Compound & Space group & System & Theory & Remark & Magnetic moment [μB per atom] & expt. \\
\hline
Co3Cu2 & C2/m & - & PBE & - & 0.98 & - \\
FePS3 & - & sheet & PBEsol & - & 0.61 & - \\
MnZnS2 & - & (110) film, about 7 Å thick ({100} on the underlying cubic axes), with Ba for the outermost Mn & PBE+rVV10L & - & 0.37 & - \\
Ti2GaSi & - & (010) film, about 10 Å thick (on the ordered crystal's own axes), with Ge for the outermost Ga & PBE & - & 0.19 & - \\
Co & Fm-3m & - & WC & - & 1.61 & saturation moment per atom 1.7 μB (fcc, bulk phase value) \\
RuFe2 & Fmmm & (100) face, 4.3 Å film & PBEsol & - & 1.86 & - \\
CaMnO3 & Pnma & - & PBE & not the ground state & 0.60 & - \\
CdMnTe2 & Pmn2_1 & (100) face, 6.9 Å film & PBE+U & not the ground state & 1.25 & - \\
CoCl2 & P-3m1 & - & TPSS & - & 1.00 & - \\
CoCu2 & C2/m & (100) surface, 12.2 Å film & PBE & - & 0.49 & - \\
double perovskite La2CoRuO6 & - & - & PW91 & - & 0.50 & - \\
Li2CoTiO4 & C2/m & (010) face, 7.4 Å film & r²SCAN & - & 0.38 & - \\
B1 CrN & - & (110) face, 4.3 Å film & PBE+D2 & not the ground state; doubtful & 1.10 & - \\
CoNi4 & C2/m & - & WC & - & 0.84 & - \\
Mn2SeSO8 & Amm2 & - & r²SCAN & - & 0.83 & - \\
ZnCr2Se4 & Fd-3m & - & RPBE & - & 0.86 & saturation moment per atom 0.8571 μB (spinel, 2 K, magnetisation) \\
BaNi2Bi2O8 & R-3 & - & PBEsol & - & 0.13 & - \\
MnBiSe2I & C2/m & - & PBEsol & - & 1.00 & - \\
α-MnS & Fm-3m & (001) surface, 20.4 Å film & PBE & not the ground state & 2.29 & - \\
TiTa2NbO8 & Imm2 & (010) surface, 6.9 Å film & r²SCAN & doubtful & 0.07 & - \\
Ru2FePb & Fm-3m & (110) face, 11.0 Å film & PBEsol & - & 0.95 & - \\
Co2NiFe & P4/mmm & - & PBE & - & 1.63 & - \\
Cu2Sb-type Fe2As & - & (100) face, 5.5 Å film & PBE & - & 1.61 & - \\
SbVO4 & I-4m2 & - & PBEsol & not the ground state & 0.31 & - \\